Calculated properties

BaTi2O5 [C2]; r2SCAN; cell volume per atom 13 Å³/atom; vs expt.: volume 12.70 Å³/atom (293 K, diffraction)
InMgSc$_3$ [Cmcm, orthorhombic]; r2SCAN; cell volume per atom 23 Å³/atom
Sn$_2$Ti$_6$N [P$\bar{3}$m1, trigonal]; r2SCAN; cell volume per atom 16 Å³/atom
holmium copper germanide HoCu₂Ge₂ [I4/mmm, #139]; r2SCAN+rVV10; cell volume per atom 16 Å³/atom
Cu$_3$POSe$_3$ [Cm, monoclinic]; HSE06; cell volume per atom 19 Å³/atom
CuHg2BSe4 [I-4]; HSE06; cell volume per atom 22 Å³/atom
InSe$_3$ [P2/c, monoclinic]; HSE06; cell volume per atom 36 Å³/atom
GeTeS [P21/c]; r2SCAN+D4; cell volume per atom 29 Å³/atom
barium manganese niobate [P$\bar{3}$m1, trigonal]; r2SCAN; cell volume per atom 14 Å³/atom; vs expt.: volume 13.93 Å³/atom (diffraction)
CuIn3Sb2Te2 [P-4m2]; r2SCANh; cell volume per atom 33 Å³/atom
kesterite Ag2ZnGeS4 [I-4]; r2SCAN; cell volume per atom 21 Å³/atom
LaMoN3 [C2/c]; HSE06; cell volume per atom 16 Å³/atom
Tb$_2$CaS$_4$ [Fd$\bar{3}$m, cubic]; r2SCAN; cell volume per atom 27 Å³/atom
Ga$_7$CdBa$_2$ [P$\bar{4}$m2, tetragonal]; r2SCAN; cell volume per atom 23 Å³/atom
RhNiScSi$_3$ [I4/mmm, tetragonal]; r2SCAN; cell volume per atom 15 Å³/atom
Au$_2$Pd$_3$Ba [P6/mmm, hexagonal]; r2SCAN; cell volume per atom 21 Å³/atom